DFT results

Formula & Space group & System & Theory & V/N [Å³ per atom] & experimental value \\
\hline
RuCu & Cmmm & - & GGA-PBEsol & 13 & - \\
Mo$_3$Re & P4/mmm & - & PET-OMat-S (machine-learned potential) & 16 & - \\
AlBP$_2$ & P3m1 & - & MACE-MPA-0 (machine-learned potential) & 16 & - \\
trigonal tellurium & P3$_1$21 & ε$_{biax}$ = +2.4% in the (0001) plane & PBE+D3(BJ) & 33 & unstrained Te (P3221): volume 33.77 Å³/atom (diffraction) \\
copper(I) vanadate (Cu$_3$VO$_4$) & I$\bar{4}$2m & at 4 GPa & GGA-PBE & 12 & - \\
Cu4NBr & P-43m & - & GGA-PBEsol & 17 & - \\
La$_2$CoSnO$_6$ & P4/mmm & at 3 GPa & PET-OMat-S (machine-learned potential) & 13 & - \\
rutile SnO2 & P42/mnm & +1% biaxial strain in the (001) plane & DFT-LDA & 12 & unstrained SnO2 (P42/mnm): volume 11.92 Å³/atom (diffraction) \\
Ga6AlAs6Sb & Cm & - & PET-MAD-S 1.6 (machine-learned potential) & 24 & - \\
fluorite-type platinum dialuminide & - & ε$_{biax}$ = -1% in the (001) plane & RPBE & 18 & unstrained PtAl2 (Fm-3m): volume 17.20 Å³/atom (diffraction) \\
TiNbO$_4$ & Cmmm & - & MACE-MPA-0 (machine-learned potential) & 12 & - \\
BaSr$_2$Ti$_3$O$_9$ & P4/mmm & ε$_{biax}$ = -0.8% in the (001) plane & rigid-ion Morse (force field) & 12 & - \\
LiCrS$_2$ & C2/m & ε$_{biax}$ = +0.8% in the (001) plane & GGA-PBEsol & 15 & unstrained LiCrS2 (P-3m1): volume 15.57 Å³/atom (diffraction) \\
MgSiO3 & Pbcn & -1.5% biaxial strain in the (010) plane & MACE-MPA-0 (machine-learned potential) & 11 & unstrained MgSiO3 (Pbcn): volume 10.75 Å³/atom (diffraction) \\
lanthanum tantalate (LaTaO$_4$) & Cmmm & - & SevenNet-0 (machine-learned potential) & 15 & LaTaO4 (Cmc21): volume 13.63 Å³/atom (diffraction) \\
BiAs$_3$Se$_2$Te$_4$ & R3m & - & rev-vdW-DF2 & 28 & - \\